DFT results

[r2SCAN+rVV10] Cs2LiLuCl6 (Fm-3m): volume = 27.4 Å³ per atom
[PBE0] Cs3AlF6 (Fm-3m, no. 225): volume = 20.3 Å³ per atom; vs measured: volume 20.26 Å³/atom (diffraction)
[r²SCAN] CaCeHg2 (Fm-3m): volume = 27.4 Å³ per atom
[r²SCAN] CeCoGe2 (Cmcm): volume = 18.5 Å³ per atom
[r2SCAN+rVV10] CsPbBr3 (Cmcm): volume = 37.2 Å³ per atom; vs measured: CsPbBr3 (Pnma): volume 39.83 Å³/atom (diffraction)
[r2SCAN+rVV10] LiZnSb (F-43m, no. 216): volume = 21.0 Å³ per atom
[r²SCAN] SrPtIn3 (I4mm, no. 107): volume = 25.7 Å³ per atom
[r²SCAN] KSc2F7 (Cmmm, no. 65): volume = 14.0 Å³ per atom
[r²SCAN] Ta4NiSi (P4/mcc, no. 124): volume = 15.8 Å³ per atom
[HSE] MgBeTe2 (I-42d, no. 122): volume = 27.5 Å³ per atom
[r²SCAN] NiHg (Pm-3m, no. 221): volume = 15.1 Å³ per atom; vs measured: NiHg (P4/mmm): volume 13.98 Å³/atom (diffraction)
[r2SCAN+D4] alpha-TiNBr (Pmmn): volume = 18.4 Å³ per atom; vs measured: volume 18.26 Å³/atom (diffraction)
[r²SCAN] CaBeGe (P-6m2, no. 187): volume = 19.5 Å³ per atom
[r2SCAN+rVV10] Cs2KYCl6 (Fm-3m, no. 225): volume = 33.9 Å³ per atom
[GGA-PBEsol] ZnSnF6 (Fm-3m, no. 225): volume = 15.8 Å³ per atom; vs measured: ZnSnF6 (R-3): volume 13.55 Å³/atom (diffraction)
[r2SCAN+rVV10] Na4BeAs2 (R-3m, no. 166): volume = 24.7 Å³ per atom
[r²SCAN] Cs2SiF6 (Fm-3m): volume = 19.5 Å³ per atom; vs measured: volume 19.52 Å³/atom (diffraction)
[r²SCAN] double perovskite Ba2YSbO6: volume = 15.0 Å³ per atom
[r²SCAN] Cs2LiTlF6 (Fm-3m): volume = 16.8 Å³ per atom
[r²SCAN] Hf2AuH2 (I4/mmm, no. 139): volume = 13.0 Å³ per atom
[r²SCAN] A15 Nb3Al (Pm-3n): volume = 17.4 Å³ per atom
[r²SCAN] MoPt2Si3 (Pmc21, no. 26): volume = 14.7 Å³ per atom; vs measured: volume 14.57 Å³/atom (293 K, diffraction)
[r²SCAN] KNaO (P4/nmm, no. 129): volume = 16.2 Å³ per atom
[HSE06+D3] half-Heusler ScPtSb: volume = 20.2 Å³ per atom
[r²SCAN] KLiTe (P4/nmm, no. 129): volume = 30.1 Å³ per atom; vs measured: volume 30.12 Å³/atom (diffraction)
[r²SCAN] YPd2Al (Fm-3m): volume = 17.9 Å³ per atom
[r²SCAN] Ca2BiH2 (I4/mmm, no. 139): volume = 19.6 Å³ per atom
[r²SCAN] Sc2Pt3Si2 (Pbam, no. 55): volume = 16.0 Å³ per atom; vs measured: volume 15.87 Å³/atom (298 K, diffraction)
[r²SCAN] Au2TiAl (Fm-3m, no. 225): volume = 16.5 Å³ per atom
[r²SCAN] L12 HfAl3: volume = 16.8 Å³ per atom
[r²SCAN] MoH2 (Fm-3m, no. 225): volume = 7.1 Å³ per atom
[r²SCAN] cubic K2LiAlF6 (Fm-3m, no. 225): volume = 11.9 Å³ per atom; vs measured: volume 12.06 Å³/atom (diffraction)